Calculated properties

Within LDA, AlCu in R-3m (+1% biaxial strain in the (10-10) plane) is found to have an electronic DOS in a window of about ±0.2 eV centered on the Fermi energy of 0.316 states/eV per atom. Within r2SCAN, ZrTaCN in P4/mmm is found to have a K0 of 296 GPa. Within rev-vdW-DF2, Sn₃CuO₄ in R3m (pressurized to 1 GPa) is found to have a net magnetization of 0.12 μB/atom. Within PET-OMat-S (machine-learned potential), CsMnCl3 in R-3m (-3% uniaxial strain along [1-100]) (remark: not the ground state) is found to have a V/N of 28.8 Å^3/atom. In experiments on unstrained CsMnCl3 (R-3m), the volume is 27.94 Å³/atom (diffraction). WFeZn2 in P4/mmm was studied in PET-OMat-S (machine-learned potential), where its lowest ω_opt(Γ) (< 0 if imaginary) equals 87.74 cm⁻¹. A two-dimensional crystal of Hf₂VSe₆ was studied in PW91, where its net magnetization equals 0.13 μB/atom. MoFeCo₂P₂ in P-62m was studied in r2SCAN, where its electronic DOS in a window of about ±0.4 eV centered on the Fermi energy equals 0.570 states/eV per atom, its spin polarisation in the vicinity of the Fermi level equals -28.83 % and its maximum site-projected spin moment equals 2.559 μB. Within PBE+D3(BJ), NbWMo₂S₈ in Cm (+2.4% [010] uniaxial strain, lateral dimensions fixed) is found to have an average nearest-neighbor distance ⟨dNN⟩ of 2.408 Å, a min. W–1NN distance of 2.390 Å and a distance from tungsten to the furthest atom in its first coordination sphere of 2.422 Å.